DFT results

compound & symmetry & system & method & remark & result & lab value \\
\hline
(111)-oriented elemental silver surface & Fm$\bar{3}$m & film thickness 7.2 Å & DFT-PBE & - & workfunction 4.4 eV & work function = 4.5 eV (single crystal, (111) face, 298 K, UPS secondary electron cutoff) \\
(10$\bar{1}$0)-oriented trigonal potassium fluorogermanate surface & - & film thickness 9.7 Å & HSE06@PBE & - & valence band maximum below the vacuum level 9.2 eV & - \\
(100)-oriented InScO$_3$ surface & C2/m & film thickness 11.5 Å & LAK & - & valence band maximum below the vacuum level 6.4 eV & - \\
(010)-oriented W$_2$GeSi$_3$ surface & Amm2 & film thickness 9.1 Å & DFT-PBEsol & - & workfunction 4.5 eV & - \\
WCr2P3 & P-6m2 & (11-20) surface, 7.8 Å film & DFT-PBE & doubtful & workfunction 4.6 eV & - \\
(100)-oriented rutile stannic oxide surface & - & film thickness 9.7 Å & CHGNet 0.3.0 (machine-learned potential) & - & surface energy γ 0.9 J/m^2 & - \\
2H beta-gallium(II) selenide & - & sheet, N = 2 layers & rev-vdW-DF2 & - & theoretical minimum vertical band gap 1.481 eV & bulk GaSe (P63/mmc): smallest direct gap = 1.97 eV (powder, diffuse reflectance) \\
(11$\bar{2}$0)-oriented L11 NiCu surface & - & film thickness 6.2 Å & MACE-MPA-0 (machine-learned potential) & - & surface energy γ 2.1 J/m^2 & - \\
alpha-PbO & P4/nmm & - & PBE0@PBE & - & theoretical minimum vertical band gap 3.912 eV & smallest direct gap = 2.84 eV (300 K, optical absorption) \\
SnSiGe2 & Pm & - & DFT-PBEsol & - & a 7.144 angstrom; unit-cell parameter b 4.116 angstrom; lattice parameter c 10.06 angstrom & - \\
CsBi$_2$ & Fd$\bar{3}$m & Ge replacing Bi (Ge$_{\mathrm{Bi}}$), 1/16 substitution & DFT-PBE & doubtful: it includes the strain energy of another functional's geometry & ΔE$_{sub}$ 0.7 eV & - \\
diamond cubic silicon & - & neutral native Si interstitial (Si$_{\mathrm{i}}$), supercell of 54 atoms & DFT-PBEsol & - & theoretical largest energy gap near the Fermi level 0.442 eV; theoretical E$_{LUMO}$ − E$_{HOMO}$ 0.000 eV & undoped Si (diamond structure, Fd-3m): band gap = 1.12 eV \\
BeSnAs$_2$ & R3m & Sb replacing Sn (Sb$_{\mathrm{Sn}}$), 1/7 substitution & DFT-PBE & - & a 4.006 angstrom; lattice parameter c 19.90 angstrom; mean distance between the dopant and its 4 nearest neighbours 2.681 angstrom; relative change in mean atomic volume 0.485 % & - \\
(110)-oriented La$_2$AuZn surface & P4/mmm & film thickness 8.0 Å & DFT-PBE & - & surface energy γ 0.8 J/m^2 & - \\
(010)-oriented NbW surface & Cmme & film thickness 9.1 Å & DFT-PBEsol & - & N(E) within ~0.2 eV of E$_F$ 0.913 states/eV per atom & - \\
(110)-oriented γ-cuprous bromide surface & - & film thickness 8.1 Å & revPBE & - & valence band maximum below the vacuum level 4.5 eV & - \\
(001)-oriented lanthanum yttrium oxide surface & C2/m & film thickness 5.7 Å & DFT-HSE06 & - & valence band maximum below the vacuum level 5.7 eV & - \\
(11$\bar{2}$0)-oriented NaCrSe$_2$ surface & R$\bar{3}$m & film thickness 7.4 Å & DFT-r2SCAN & - & electron affinity χ 4.2 eV & - \\
Mg$_{16}$In$_2$Al$_3$Sn$_3$ & P1 & middle impurity pair & DFT-PBE & doubtful: the cells may differ in a second way, such as a distortion that only some of them made, so their differences needn't come from the stated change & pair interaction energy (negative = attractive) -0.065 eV & - \\
Mg$_2$SnZn$_9$O$_{12}$ & P31m & - & DFT (LDA) & - & CBM effective mass 0.27 m_0 & - \\
MoSeTe & P-3m1 & sheet, 2 layers & DFT (LDA) & - & CBM effective mass 0.54 m_0 & - \\
(010)-oriented VNbO$_4$ surface & P2$_1$/c & film thickness 7.1 Å & SevenNet-0 (machine-learned potential) & - & surface energy γ 0.9 J/m^2 & - \\
(111)-oriented carbon surface & Fd$\bar{3}$m & H-passivated thin film, t = 6.2 Å & DFT-HSE06 & - & theoretical VBM–CBM gap 3.7 eV & bulk C (diamond, Fd-3m): band gap = 5.47 eV (300 K) \\
Rb3KH2F2 & I4/mmm & neutral F vacancy, 32-atom cell, from the pure elements & SevenNet-l3i5 (machine-learned potential) & - & ΔE$_f$ 5.2 eV & - \\